Within PET-OMAD-S (machine-learned potential), alpha-SnWO4 (+2.25% biaxial strain in (100), no Poisson relaxation) (remark: without LO-TO splitting) is found to have a highest optical phonon frequency at Γ of 927 cm⁻¹. Experiment gives unstrained SnWO4 (Pnna) a highest zone-centre phonon of 778 cm⁻¹ (powder, micro-Raman spectroscopy).
Cr2MoFe (R-3m) was studied in DFT-PBEsol, where its C33 equals 417.5 GPa, its C44 equals 106.0 GPa, its maximum local spin moment equals 1.842 Bohr magnetons, its Voigt-Reuss-Hill Poisson ratio ν_VRH equals 0.303, its longitudinal acoustic velocity (polycrystalline average) equals 6.793 km s⁻¹ and its shear sound speed (polycrystalline) equals 3.608 km s⁻¹.